Q: What does r²SCAN+D3(BJ)-ATM give for Zn2Ge3O8 (space group C2/m)?
A: The average high-frequency dielectric constant is 3.729 and the mean long-wavelength refractive index is 1.931.

Q: What does r2SCAN give for Y3Mg (space group Pm-3m, #221) (using the Y3Al cell parameters)?
A: The DOS near EF (about ±0.2 eV) is 1.361 states/eV per atom, the average Fermi velocity is 2.457 10⁵ m/s, the orientationally averaged unscreened plasma frequency is 3.262 eV and the mean ρ0 × λ over crystal directions is 13.14 10⁻¹⁶ Ω m².

As measured, unstrained AlP (F-43m) has a band gap of 2.45 eV (300 K).
Task: estimate the WC result for zinc-blende AlP (space group F-43m) (+1% biaxial strain in the (110) plane, other dimensions held).
Answer: calculated band-gap energy 1.4 eV

Task: estimate the SCAN result for Sc2InAlN4 (space group Cmmm, #65).
Answer: calculated band-gap energy 1.4 eV

Task: estimate the SCAN+rVV10 result for GaAl3N2As2 (space group Cmm2, #35).
Answer: DOS near EF (about ±0.4 eV) 0.137 states/eV per atom

Task: estimate the HSE06+D3(BJ) result for SnMoS4 (space group Pm, #6).
Answer: calculated band-gap energy 0.0 eV

Q: What does r2SCAN give for AgAlTe2 (space group I-42d) (at 4 GPa) (remark: without LO-TO splitting)?
A: The highest-frequency Γ mode without LO–TO splitting is 340 cm-1.

Task: estimate the r2SCAN result for CaMg2Se2S (space group Imm2, #44).
Answer: average high-frequency dielectric constant 5.331 and mean long-wavelength refractive index 2.309

Task: estimate the r²SCAN+rVV10 result for kesterite CZGeS (space group I-4, #82).
Answer: E_form -0.6 eV atom⁻¹

Q: What does PET-OMat-S (machine-learned potential) give for Ni10SnSi (space group C2/m, #12)?
A: The bulk modulus B0 is 189 GPa.

Q: What does PBEsol give for YMoN3 (space group Cmcm)?
A: The electron effective mass is 0.74 m_e.

Q: What does PBEsol give for YVO4 (space group P4/nbm)?
A: The E_form is -3.0 eV atom⁻¹.

Q: What does HSE06 give for CsCdP (space group P4/nmm, #129)?
A: The calculated band-gap energy is 0.9 eV.

In experiments on LiIrGa2 (Fm-3m), the volume is 13.53 Å³/atom (diffraction).
Task: estimate the r2SCAN result for LiIrGa2 (space group Fm-3m, #225).
Answer: mean atomic volume 14 Å3/atom

Task: estimate the PBEsol result for KScSTe (space group R3m, #160).
Answer: highest phonon frequency at q = 0 for the cell used in the calculation 288.2 cm-1

Q: What does HSE06 give for Ac2SeSBr2 (space group P-4m2, #115)?
A: The calculated direct band gap is 4.149 eV.

Task: estimate the PBEsol result for Mg2Cd3S3Se2 (space group R3m, #160) (+3% (0001) biaxial strain, out-of-plane dimension fixed).
Answer: lowest Γ-point phonon frequency excluding acoustic modes (imaginary reported as negative) 29.70 cm-1

In experiments on LiO (P63/mmc) at ambient pressure, the highest zone-centre phonon is 788 cm⁻¹ (powder, Raman).
Task: estimate the PBEsol result for dilithium peroxide (space group P-62m, #189) (under 6 GPa pressure) (remark: without LO-TO splitting).
Answer: highest-frequency Γ mode without LO–TO splitting 934 cm-1

Q: What does PBEsol give for TaGaAs (space group P4/nmm, #129)?
A: The bulk resistivity at room temperature is 21 micro-ohm cm.

Task: estimate the r2SCAN result for Ba4Tl3InSb4 (space group Cm, #8).
Answer: bulk modulus B0 29 GPa

Q: What does PBEsol give for ScLa2 (space group C2/c)?
A: The E_form is 0.1 eV atom⁻¹.

Task: estimate the r²SCAN+SOC result for Hf2V2N3 (space group Imm2).
Answer: mean atomic volume 11 Å3/atom

Q: What does HSE06 give for Au2CuSn (space group R3m, #160) (biaxially strained by -1.5% in the (10-10) plane)?
A: The DOS near EF (about ±0.2 eV) is 0.265 states/eV per atom, the average Fermi velocity is 11.80 10⁵ m/s and the mean biaxial stress (tension positive) is -1.329 GPa.

Q: What does r2SCAN give for W3TaRh2 (space group Fmm2)?
A: The DOS near EF (about ±0.2 eV) is 0.870 states/eV per atom, the orientationally averaged unscreened plasma frequency is 3.644 eV and the mean ρ0 × λ over crystal directions is 12.00 10⁻¹⁶ Ω m².

Q: What does r2SCAN give for Hg2Be3S5 (space group R3m, #160)?
A: The electron effective mass is 0.23 m_e.

Task: estimate the HSE06 result for CaMo2O4 (space group Cmcm, #63).
Answer: mean atomic volume 11 Å3/atom

Q: What does optB88-vdW give for Lu2PdAl6 (space group P-3m1, #164)?
A: The DOS near EF (about ±0.2 eV) is 0.450 states/eV per atom.

In the lab, TiO2 (P42/mnm) shows a volume of 10.41 Å³/atom (diffraction).
Q: What does LDA give for titanium(IV) oxide (space group R3m, #160)?
A: The mean atomic volume is 11 Å3/atom.

Q: What does LDA (VWN) give for Ca2AuIn (space group P4/mmm, #123) (remark: doubtful)?
A: The average Fermi velocity is 5.048 10⁵ m/s.

Task: estimate the AM05 result for YCu3AgZn2 (space group Fmm2, #42) (remark: doubtful: it includes the strain energy of another functional's geometry).
Answer: enthalpy of mixing ΔH_mix from the I4/mmm end members YCu4Zn2 and YAg4Zn2 19.14 meV/atom

Q: What does HSE06 give for SrCu2Sn2 (space group C2/m, #12) (+2% [001] uniaxial strain)?
A: The mean atomic volume is 23 Å3/atom.

Q: What does PBEsol give for TaIrGe (space group F-43m, #216)?
A: The bulk modulus B0 is 217 GPa.